Formula & Symmetry & System & Method & Remark & Result & measured \\
\hline
BaLa2TiO6 & R3 & - & LMBJ & - & direction-averaged hole mass mh (harmonic mean) 1.954 m_e & - \\
GaAlP₂O₈ & #8 & lattice parameters set to AlGaV₂O₈ values & DD-r²SCANH+SOC & - & theoretical direct band gap 5.342 eV & - \\
PbCd₅Se₆ & #12 & - & PBEsol & - & incompressibility 67 GPa & - \\
Hg₃Sn₂Se₂Te₃ & #160 & - & AM05 & - & density of states within about 0.2 eV of the Fermi energy 0.329 states/eV per atom & - \\
Ti₅S₂Se₆Te₂ & #156 & (0001) biaxial strain, ε = +2% & r²SCAN+SOC & - & theoretical band gap 0.00 eV & - \\
HfZnO₃ & #148 & - & B1WC & - & theoretical band gap 5.43 eV & - \\
Au₅Cr & #65 & (001) biaxial strain, ε = -0.75% & PBEsol & - & density of states within about 0.4 eV of the Fermi energy 0.416 states/eV per atom; Γ-point frequency of the computational cell's topmost phonon branch 193.1 cm^-1; maximum local spin moment 3.662 μB; total energy per atom referenced to zero strain 0.495 meV atom⁻¹; average in-plane stress (tensile positive) -0.863 GPa & - \\
RuLaAsO & #129 & - & r2SCAN & - & basal-plane resistivity due to electron-phonon scattering at 300 K 19.32 μΩ·cm; c-axis resistivity due to electron-phonon scattering at 300 K 3284 μΩ·cm; EPC constant λ 0.179; electron mean free path (EMFP) at 300 K 13.99 nm & - \\
AgBaO₂ & #123 & - & WC & - & mean atomic volume 16.5 Å3/atom & - \\
macedonite (TiPbO₃) & - & ε_[110] = -0.75%, uniaxial & PBEsol & - & mean atomic volume 12.8 Å3/atom & unstrained TiPbO3 (P4mm): volume = 12.66 Å³/atom (90 K, diffraction) \\
InZn₂N & #166 & - & LDA & doubtful: it includes the strain energy of another functional's geometry & ΔHf 0.09 eV atom⁻¹ & - \\
Ti2AlN & P63/mmc & +1% uniaxial strain along [1-100] & PBEsol & - & mean atomic volume 12.9 Å3/atom & - \\